{"formula": "YSc2", "sg": "R-3m", "xc": "optPBE-vdW", "cell volume per atom [Å^3/atom]": 26.9}
{"formula": "LuFCl₂", "sg": "C2/c", "case": "at 12 GPa", "xc": "MS0", "cell volume per atom [Å^3/atom]": 17.0}
{"formula": "CsRb₃Te₂", "sg": "P4̄m2", "xc": "DFT-r2SCAN", "cell volume per atom [Å^3/atom]": 54.3}
{"formula": "CsH₂I", "sg": "Pmmn", "xc": "optB88-vdW", "cell volume per atom [Å^3/atom]": 30.3}
{"formula": "In₂Ga₂SbAs₃", "sg": "Cm", "xc": "PET-OMat-S (machine-learned potential)", "cell volume per atom [Å^3/atom]": 28.2}
{"formula": "Mg₄MnSe₂Te₃", "sg": "Imm2", "xc": "DFT-r2SCAN", "remark": "not the ground state", "cell volume per atom [Å^3/atom]": 30.3}
{"formula": "Th2N2Se", "sg": "P-3m1", "xc": "PBEsol+SOC", "cell volume per atom [Å^3/atom]": 19.7}
{"formula": "Ca3As2P", "sg": "P-62m", "xc": "DFT-HSE06", "cell volume per atom [Å^3/atom]": 25.6}
{"formula": "Ba₄RhAsCl₂", "sg": "P2/m", "xc": "optB86b-vdW", "cell volume per atom [Å^3/atom]": 34.0}
{"formula": "Y₂Pt₃AuAl₂", "sg": "P3m1", "xc": "DFT (LDA)", "cell volume per atom [Å^3/atom]": 18.2}
{"formula": "Sc₅SbAs₄", "sg": "Immm", "xc": "DFT-HSE06", "cell volume per atom [Å^3/atom]": 21.4}
{"formula": "iron diarsenide", "sg": "I4/mcm", "xc": "TM", "cell volume per atom [Å^3/atom]": 13.9, "lab value": "FeAs2 (Pnnm): volume = 15.19 Å³/atom (diffraction)"}
{"formula": "NiSnIn", "sg": "Imma", "xc": "r2SCAN+rVV10", "cell volume per atom [Å^3/atom]": 19.5}
{"formula": "SrCaAu₂As₂", "sg": "Imm2", "xc": "optPBE-vdW", "cell volume per atom [Å^3/atom]": 24.4}
{"formula": "KCd₂AlS₄", "sg": "I4̄2m", "xc": "DFT-HSE06", "cell volume per atom [Å^3/atom]": 25.1}
{"formula": "Nb2AlN", "sg": "P63/mmc", "xc": "DFT-r2SCAN", "cell volume per atom [Å^3/atom]": 13.9}
{"formula": "Ca2Ge", "sg": "Fm-3m", "case": "+0.75% biaxial strain in the (001) plane", "xc": "DFT-PBEsol", "cell volume per atom [Å^3/atom]": 30.4, "lab value": "unstrained Ca2Ge (P63mc): volume = 31.39 Å³/atom (diffraction)"}
{"formula": "cesium nitrite", "sg": "Imm2", "xc": "rVV10", "cell volume per atom [Å^3/atom]": 24.5}
{"formula": "L12 Pt₃Ag", "sg": "Pm3̄m", "case": "+2% uniaxial strain along [110]", "xc": "EAM (force field)", "cell volume per atom [Å^3/atom]": 15.1, "lab value": "unstrained Pt3Ag (Pm-3m): volume = 14.83 Å³/atom (diffraction)"}
{"formula": "Ti₂SnS₃Se₃", "sg": "P3m1", "xc": "rVV10", "cell volume per atom [Å^3/atom]": 22.5}
{"formula": "V₂W₃C₅", "sg": "Amm2", "xc": "DFT-r2SCAN", "cell volume per atom [Å^3/atom]": 10.0}
{"formula": "beta-molybdenum monoboride", "sg": "Cmcm", "case": "+1.2% biaxial strain in the (100) plane", "xc": "MACE-MPA-0 (machine-learned potential)", "cell volume per atom [Å^3/atom]": 10.5, "lab value": "unstrained MoB (I41/amd): volume = 10.23 Å³/atom (diffraction)"}
{"formula": "Sc₂Ir₃Zn", "sg": "P3̄m1", "xc": "DFT-HSE06", "cell volume per atom [Å^3/atom]": 15.4}
{"formula": "AgCNS", "sg": "C2/c", "xc": "DFT (LDA)", "cell volume per atom [Å^3/atom]": 16.2, "lab value": "volume = 17.71 Å³/atom (diffraction)"}
{"formula": "Mn₂Ga₂S₅", "sg": "P3̄m1", "xc": "rVV10", "remark": "not the ground state", "cell volume per atom [Å^3/atom]": 20.2}
{"formula": "ZrPtGe", "sg": "F-43m", "case": "at 4.5 GPa", "xc": "MACE-MPA-0 (machine-learned potential)", "cell volume per atom [Å^3/atom]": 19.3, "lab value": "ZrPtGe (Pnma) at ambient pressure: volume = 16.91 Å³/atom (295 K, diffraction)"}
{"formula": "Ba₃Mg₃Sb₂AsH₃", "sg": "R3", "xc": "DFT-PBEsol", "cell volume per atom [Å^3/atom]": 23.5}
{"formula": "Sr2NbO4", "sg": "I4/mmm", "case": "at 20 GPa", "xc": "DFT-HSE06", "cell volume per atom [Å^3/atom]": 13.0}
{"formula": "RuO2", "sg": "P42/mnm", "case": "+1% uniaxial strain along [100]", "xc": "GFN1-xTB (tight binding)", "cell volume per atom [Å^3/atom]": 10.6, "lab value": "unstrained RuO2 (P42/mnm): volume = 10.46 Å³/atom (diffraction)"}
{"formula": "HfMo3CN3", "sg": "Amm2", "xc": "SevenNet-l3i5 (machine-learned potential)", "remark": "doubtful: it relaxed to a cell whose proportions differ from the given one's by over 8%", "cell volume per atom [Å^3/atom]": 11.2}
{"formula": "ZrTiCSe", "sg": "P6̄m2", "xc": "LAK", "cell volume per atom [Å^3/atom]": 15.4}
{"formula": "AgSeO4", "sg": "P-1", "xc": "DFT-PBEsol", "cell volume per atom [Å^3/atom]": 15.7}